Computed values

| formula | symmetry | case | expt. | theory | remark | ω$_{max}$(Γ) [cm^-1] |
|---|---|---|---|---|---|---|
| HfPtCuZn | F-43m | - | - | DFT-PBEsol | without LO-TO splitting | 167 |
| LuWO$_{4}$ | P2/c | (010) in-plane biaxial strain of +2.4%, no out-of-plane cell relaxation | - | DFT-r2SCAN | without LO-TO splitting | 797 |
| ZrNbRuN$_{3}$ | P6$_{3}$22 | - | - | MACE-MPA-0 (machine-learned potential) | without LO-TO splitting | 496 |
| Sc2AlGaW2O12 | P-3 | - | - | DFT-PBEsol | without LO-TO splitting | 809 |
| In2CO | P-4m2 | - | - | DFT-PBEsol | without LO-TO splitting | 607 |
| SbSO | I4/mmm | uniaxial [110] strain of +2%, laterally clamped | - | DFT-HSE06 | without LO-TO splitting | 536 |
| CaMgSbH | P4/nmm | with the lattice vectors of CaMgBiH | - | DFT-r2SCAN | without LO-TO splitting | 787 |
| In$_{3}$GaPAs$_{3}$ | R3m | - | - | DFT-PBEsol | without LO-TO splitting | 311 |
| Al$_{4}$CN$_{2}$O | I$\bar{4}$2m | under 9 GPa pressure | - | DFT-PBEsol | without LO-TO splitting | 860 |
| NbRu$_{5}$Si$_{4}$ | P4/mmm | - | - | DFT-PBEsol | without LO-TO splitting | 461 |
| FeIn$_{3}$ | P4$_{2}$/mnm | - | - | DFT-HSE06 | doubtful: a missing or small moment may come from starting with too little spin, or none; without LO-TO splitting | 266 |
| titanium triselenide | P2$_{1}$/m | shear strain of +2.4% between the [010] and [100] directions | - | rVV10 | without LO-TO splitting | 308 |
| Au$_{4}$SnSiBi$_{4}$ | Pm | (001) in-plane biaxial strain of -0.75% | - | DFT-r2SCAN | without LO-TO splitting | 313 |
| RuPtAl$_{2}$ | P4/mmm | - | - | DFT-r2SCAN | without LO-TO splitting | 337 |
| BC8 elemental silicon | - | under 2 GPa pressure | Si (diamond cubic, Fd-3m) at ambient pressure: highest zone-centre phonon 520.4 cm⁻¹ (Raman spectroscopy) | PET-OMAD-S (machine-learned potential) | without LO-TO splitting | 478 |
| Cu2HgBrCl2I | P1 | +0.8% biaxial strain in the (001) plane | - | GFN1-xTB (tight binding) | without LO-TO splitting | 242 |